Calculated properties

At the optB88-vdW level, Ga4PN3 (space group P-43m) shows a volume of 14 Å³/atom.
At the PBEsol level, Al-site Ge (site 2 of 5) in ordered AlP0.8As0.2 (space group R3m) (x_Ge = 20%) shows a computed gap between filled and empty levels of 0.000 eV.
According to LDA, AuIn2Ag2 (space group Fmm2) has a computed band gap of 0.0 eV.
According to LDA, a two-dimensional crystal of ordered Sn0.5Ge0.5Se (space group P2_1/m) (2-layer-thick film) has a computed smallest direct gap of 1.066 eV.
According to HSE06@PBE, a two-dimensional crystal of ordered W0.5Mo0.5S2 (space group Pmma) (2-layer-thick film) has an ionization energy of 5.6 eV.
According to r2SCAN, Zn substituting for Al (site 1 of 3) in InAlPAs (space group P3m1) (1 in 9) has a substitution energy of 1.3 eV.
At the PBEsol level, Sc2NiAl3 (space group P-3m1) shows a density of 3.906 g/cm³, a mean distance to the nearest neighbour of 2.709 Å, a lattice constant a of 4.421 Å, a lattice constant c of 5.766 Å, a mean distance from Sc to its 8 nearest neighbours of 2.784 Å and a mean distance from Ni to its 8 nearest neighbours of 2.735 Å.
In experiments on GaAlO3 (alloy, R-3c), the band gap is 6.45 eV (film, XPS energy-loss onset). According to PBEsol, a neutral Ga vacancy (6-fold site) in GaAlO3 (space group Cm) (30-atom cell) has a computed widest gap near the Fermi level of 3.198 eV and a computed gap between filled and empty levels of 0.024 eV.
At the rev-vdW-DF2 level, Cr substituting for Pt in SnPtS4 (space group P3m1) (1 in 4) shows a substitution energy of 0.1 eV.
At the HSE06 level, TiGe2O6 (space group C2) shows a computed smallest direct gap of 6.088 eV.
According to SCAN, the (11-20) Ga2AlAsSb2 surface (space group P3m1) (6.4 Å slab) has an ionization energy of 5.0 eV.
At the WC level, CoNiGeSi (space group Pmm2) (remark: doubtful: it includes the strain energy of another functional's geometry) shows a formation energy of -0.3 eV/atom.
At the LDA level, a neutral Ga vacancy (site 1 of 3) in ordered In0.5Ga0.5N (space group P3m1) (36-atom host supercell) (remark: doubtful: the moment doesn't fit the electron count, so bands are partly filled on this k-mesh) shows a net spin moment of the cell of 2.701 μB and a largest spin moment on one atom of 0.440 μB.
At the MACE-MPA-0 (machine-learned potential) level, Ti2CoNiSi2 (space group Pmn2_1) (remark: without LO-TO splitting) shows a highest zone-center phonon frequency of 407 cm-1.
According to PBEsol, InGaAl2N4 (space group Pm) has a volume of 12 Å³/atom.
According to PW91, ordered Mg0.5Zn0.5O (space group Pmc2_1) has a volume of 12 Å³/atom.
According to PBEsol, a neutral Pt-on-Ti antisite (site 2 of 4) in TiPtSi2 (space group Pm) (32-atom cell) has a density of states within about 0.4 eV of the Fermi level of 0.560 states/eV per atom.
According to PBEsol, the (0 1 0) In2AlAs3 surface (space group Imm2) (18.9 Å slab) has a computed band gap of 0.7 eV.
At the vdW-DF2 level, the (11-20) TiCoNi2Al2 surface (space group P3m1) (4.1 Å slab) shows a work function of 4.4 eV.
According to r2SCAN, the (0 1 0) Sn2Si3CGe4 surface (space group Imm2) (7.9 Å slab) (remark: doubtful: it includes the strain energy of another functional's geometry) has a surface energy of 1.1 J/m2.
According to r2SCAN, the (0 0 1) V2NbTa2C5 surface (space group Immm) (7.7 Å slab) has a work function of 4.1 eV.
When TiO2 (phase not stated) is measured, the band gap is 3.0 eV (bulk). According to PBE0, baddeleyite-type TiO2 has a computed widest gap near the Fermi level of 4.472 eV and a computed gap between filled and empty levels of 4.472 eV.
According to SevenNet-l3i5 (machine-learned potential), the (110) surface of TiVGe4 (space group F222) (8.5 Å film) has a surface energy of 1.3 J/m2.
At the PBE level, HfWO4 (space group Pc) shows a density of 10.55 g/cm³, a mean distance to the nearest neighbour of 2.057 Å, a lattice constant a of 5.069 Å, a lattice constant b of 5.071 Å, a lattice constant c of 5.341 Å and a β of the conventional cell of 102.2 °.
At the PBE level, the (11-20) Ga2AlP2Sb surface (space group P3m1) (8.0 Å slab) shows an electron affinity of 4.1 eV.
According to PBE+D3(BJ), a two-dimensional crystal of NbSnS4 (space group P2/m) (2-layer-thick film) has a mean distance to the nearest neighbour of 2.476 Å, a height between the outermost atoms of 8.605 Å and a mean spacing of the layers of 5.642 Å.
In experiments on MgCl2 (P-3m1), a = 3.641, c = 5.927 Å (diffraction). According to PBE+D3(BJ), beta-MgCl2 (space group P-3m1) has a lattice constant a of 3.623 Å and a lattice constant c of 5.857 Å.
At the r2SCAN level, HfZrTiN3 (space group Imm2) shows a density of states within about 0.4 eV of the Fermi level of 0.369 states/eV per atom.
According to HSE06, K2Zn2O3 (space group P2_1/c) has a computed band gap of 3.1 eV.
At the optB88-vdW level, TaMoS4 (space group Pm) shows a volume of 19 Å³/atom.
At the PBE level, Heusler MnAu2Al shows a density of states within about 0.2 eV of the Fermi level of 0.406 states/eV per atom, a mean Fermi velocity of 7.989 10⁵ m/s, a spin polarisation near the Fermi level of -28.16 % and a largest spin moment on one atom of 3.815 μB.
According to PBEsol, the (11-20) ordered In0.5Al0.5As0.5Sb0.5 surface (space group P3m1) (6.5 Å slab) has a computed band gap of 0.7 eV.